DFT results

## ZrPtS4 [P2/m]
r2SCAN+D3(BJ) results
a-axis lattice constant: 5.773 Å
unit cell dimension b: 3.615 Å
cell length c: 5.919 Å
calculated density: 5.577 g cm⁻³
average nearest-neighbor distance: 2.446 Å
β (conventional cell): 92.20 degrees

## LiAuF2 [R-3m]
QSGW results
calculated energy gap: 3.51 eV

## CrCu3 [I4/mmm]
mBEEF results
mean atomic volume: 12.3 Å3/atom

## K3ScF6 [I4/m]
HSE06 results
formation energy: -3.44 eV per atom

## Sr3Ru2O7 [I4/mmm], -2% biaxial strain in the (110) plane
HSE06 results
calculated energy gap: 0.00 eV

## Sr3HfFe2O9 [P4/mmm]
LDA results
calculated energy gap: 0.00 eV

## Heusler TiCo2Al
PBEsol results
formation energy: -0.64 eV per atom
measured: formation enthalpy -220 kJ/mol, or -0.57 eV/atom (powder, 298 K, high-temperature direct synthesis calorimetry)

## Mg3PdGa2Al3 [P-62m]
PET-MAD-S 1.6 (machine-learned potential) results
incompressibility: 69 GPa

## AlB3As4 [R3m], uniaxial [1-100] strain of +3%
MACE-MPA-0 (machine-learned potential) results
strain energy: 5.035 meV atom⁻¹
uniaxial stress σ (positive in tension): 3.381 GPa

## Ca4SbBr5 [C2/m], uniaxial [010] strain of -1.5%
PBEsol+D3(BJ) results
electron effective mass: 0.50 m₀

## VFe2Al [Fm-3m], -0.5% biaxial strain in the (001) plane
PET-OMat-S (machine-learned potential) results
lowest q = 0 optical phonon frequency ν_opt (minus sign if imaginary): 237.7 cm^-1

## SF6 [Im-3m], under 6 GPa
rev-vdW-DF2 results
remark: without LO-TO splitting
top zone-centre optical mode: 847 cm^-1

## La3Au2Ga2 [C2/m]
r²SCAN results
formation energy: -0.78 eV per atom

## LaPtSbO6 [P312], -2.4% isotropic strain within the (10-10) plane
PBEsol results
strain energy: 9.476 meV atom⁻¹
average in-plane stress (tensile positive): -4.552 GPa

## NbV2Si [Ama2], -0.5% isotropic strain within the (100) plane
PBEsol results
mean atomic volume: 13.8 Å3/atom

## SrFe2Ga5 [Immm]
PET-OMat-S (machine-learned potential) results
mean atomic volume: 18.2 Å3/atom

## Ga7AlTe8 [P3m1], on the lattice of Ga7AlSe8
optB88-vdW results
remark: doubtful: the gap is so narrow that the bands may be crossed or inverted
calculated direct gap E_g,dir: 1.986 eV

## Fe8Ag [I4/mmm]
EV93 results
net spin moment: 2.26 Bohr magnetons per atom

## Sc3Au2Si4 [C2/m]
SevenNet-l3i5 (machine-learned potential) results
lowest q = 0 optical phonon frequency ν_opt (minus sign if imaginary): -27.83 cm^-1

## NbCu7 [Fm-3m]
r²SCAN results
N(E) within ~0.2 eV of E_F: 0.442 states/eV per atom
electron spin polarization in an energy window around E_F: 37.12 %
Hill shear modulus: 60.01 GPa
Young's modulus E in the Hill approximation: 159.1 GPa
elastic constant C11: 196.9 GPa
elastic constant C12: 130.0 GPa

## FeIrN4 [P2_12_12]
PBEsol results
mean atomic volume: 8.2 Å3/atom

## Co21NiPt2 [Immm], under 3 GPa
PBEsol results
net spin moment: 1.48 Bohr magnetons per atom

## Pd8Sn2Bi [C2/m], uniaxial [100] strain of +0.8%
PBEsol results
mean atomic volume: 16.6 Å3/atom

## Hf6PtSn [P-3], +1.5% biaxial strain in the (0001) plane
r²SCAN results
a-axis lattice constant: 7.835 Å
cell length c: 9.381 Å
calculated density: 13.83 g cm⁻³
average nearest-neighbor distance: 2.807 Å
distance from hafnium to the closest atom in its first coordination shell: 2.729 Å
first-shell Hf bond distance (max.): 3.523 Å

## HfWO4 [I4_1md], using the IrWO4 cell parameters
r²SCAN results
N(E) within ~0.4 eV of E_F: 0.372 states/eV per atom

## NpN [P6_3/mmc]
HSE06 results
net spin moment: 2.00 Bohr magnetons per atom
measured: NpN (NaCl type, Fm-3m): saturation moment per atom 0.7 μB (extrapolated to 0 K)

## C3Si [Pmma]
r2SCANh results
calculated direct gap E_g,dir: 1.651 eV

## C4H4I2 [P-1]
rVV10 results
mean atomic volume: 16.2 Å3/atom
measured: volume 16.56 Å³/atom (90 K, diffraction)

## In5SnSb2AsTe [P1], +2% isotropic strain within the (001) plane
BEEF-vdW results
mean atomic volume: 37.4 Å3/atom

## Fe2Rh8Zn2SnPb3 [I4/mmm]
r²SCAN results
net spin moment: 0.52 Bohr magnetons per atom

## Ge7Si [P-4m2], -0.8% isotropic strain within the (001) plane
B3LYP results
remark: doubtful: the k-mesh, or the interpolation on it, may be too coarse
calculated energy gap: 1.36 eV

## Y2ScInN4 [Pmm2]
r²SCAN results
mean atomic volume: 13.4 Å3/atom